Computed values

1. trifluorochlorosilane (R3m): r2SCAN+rVV10 cell volume per atom 19 Å³ per atom
2. SrYFeO4 (P4/nmm): r2SCAN+U cell volume per atom 13 Å³ per atom
3. NaCo5O8 (R-3m): PBE cell volume per atom 10 Å³ per atom
4. NbRuSi (Ima2): PBE cell volume per atom 15 Å³ per atom
5. CrO(OH) (Pnma): r2SCAN+U+rVV10 cell volume per atom 8 Å³ per atom [experiment: CrO(OH) (Pmn21): volume 7.82 Å³/atom (diffraction)]
6. K4FeCrS4 (I222): r2SCAN cell volume per atom 26 Å³ per atom
7. SnTa4Te4 (P4/mcc): r2SCAN+rVV10 cell volume per atom 31 Å³ per atom
8. CsCa(OH)3 (R3): r2SCAN+rVV10 cell volume per atom 13 Å³ per atom
9. B2CO (I-4m2): r2SCAN cell volume per atom 8 Å³ per atom
10. Nb5Ni4P4 (I4/m): PBE cell volume per atom 14 Å³ per atom
11. Mg5Cu3Al (C222): r2SCAN cell volume per atom 17 Å³ per atom
12. rock-salt magnesia: r2SCAN+rVV10 cell volume per atom 9 Å³ per atom [experiment: volume 9.35 Å³/atom (300 K, diffraction)]
13. YH2S2I (P21/m): r2SCAN+D4 cell volume per atom 21 Å³ per atom
14. cubic perovskite KMnF3 (Pm-3m): r2SCAN+rVV10 cell volume per atom 14 Å³ per atom [experiment: volume 14.65 Å³/atom (293 K, diffraction)]
15. RbSrTiNbO6 (Pm): r2SCAN cell volume per atom 13 Å³ per atom
16. rhodium diarsenide (P2_1/c): PBE cell volume per atom 18 Å³ per atom